Simulation summary

| crystal | symmetry | case | functional | result | measured |
|---|---|---|---|---|---|
| cubic Cd4Se3S | Pm-3m | point defect Se_S[0], 32-atom supercell | PBE | electronic DOS in a window of about ±0.4 eV centered on the Fermi energy 0.148 states/eV per atom | - |
| hexagonal TaB2 | - | point defect P_B, 25% P doping, +0.75% biaxial strain in the (0001) plane | TPSS | electronic DOS in a window of about ±0.4 eV centered on the Fermi energy 0.328 states/eV per atom | - |
| Na2BaNBr | P4/mmm | Cd substituting for Na, 25% Cd | TPSS | electronic DOS in a window of about ±0.4 eV centered on the Fermi energy 0.187 states/eV per atom | - |
| trigonal Sn2GeSi | P3m1 | - | r2SCAN | electronic DOS in a window of about ±0.4 eV centered on the Fermi energy 0.119 states/eV per atom | - |
| NbMoS2Se2 | P3m1 | neutral Se vacancy (site 2 of 4), 36-atom cell | r2SCAN+D3(BJ) | electronic DOS in a window of about ±0.4 eV centered on the Fermi energy 0.448 states/eV per atom | - |
| Si2GeSn | P3m1 | - | PBE | electronic DOS in a window of about ±0.4 eV centered on the Fermi energy 0.116 states/eV per atom | - |
| D022 Ni3V | - | point defect H_i[0], 36-atom supercell | PBE | electronic DOS in a window of about ±0.4 eV centered on the Fermi energy 0.835 states/eV per atom | - |
| ZrTa2C3 | Pmmm | - | PBE | electronic DOS in a window of about ±0.4 eV centered on the Fermi energy 0.296 states/eV per atom | - |
| monoclinic TiZrGe2Si2 | C2 | - | PBEsol | electronic DOS in a window of about ±0.4 eV centered on the Fermi energy 0.341 states/eV per atom | - |
| trigonal Pt4Se4TeS3 | P3m1 | - | vdW-DF2 | electronic DOS in a window of about ±0.4 eV centered on the Fermi energy 0.222 states/eV per atom | - |
| tetragonal AgMgSb | I-4m2 | point defect Ag_Mg[0], biaxial ε_∥ = +1.2% on (001), 24 atoms/cell | PBEsol | electronic DOS in a window of about ±0.4 eV centered on the Fermi energy 0.193 states/eV per atom | - |
| SrRuO3 | I4/mcm | - | r2SCAN | electronic DOS in a window of about ±0.4 eV centered on the Fermi energy 0.287 states/eV per atom; spin polarisation near the Fermi level -72.16 %; highest spin magnetic moment among all atomic sites 1.437 μB | SrRuO3 (Pnma): ordered moment 1.4 μB (for Ru, at a low temperature, by neutron diffraction, on a powder) |
| tetragonal Cu2ThSi2 | I4/mmm | point defect Cu_Si[0], 25-atom supercell | r2SCAN | electronic DOS in a window of about ±0.4 eV centered on the Fermi energy 0.270 states/eV per atom | - |
| monoclinic Mo3TaS6Se2 | Pm | point defect Br_S (site 2 of 6), 1 out of 12 | r2SCAN+D3(BJ) | electronic DOS in a window of about ±0.4 eV centered on the Fermi energy 0.146 states/eV per atom | - |
| cubic ReBaO3 | Pm-3m | point defect Bi_Re, 14.3% Bi doping | r2SCAN | electronic DOS in a window of about ±0.4 eV centered on the Fermi energy 0.453 states/eV per atom | - |
| monoclinic Pt4MoZrSi6 | Pm | point defect V_Pt[0] (site 1 of 4), 24-atom supercell | PBEsol | electronic DOS in a window of about ±0.4 eV centered on the Fermi energy 0.315 states/eV per atom | - |